First-principles data

DFT-PBEsol run on AlB2-type WB2 finished: cell volume per atom = 9 Å^3/atom; vs experiment: volume = 8.03 Å³/atom (diffraction)
DFT-PBEsol run on Sc2YGaN4 (space group R3m, rhombohedral) finished: cell volume per atom = 11 Å^3/atom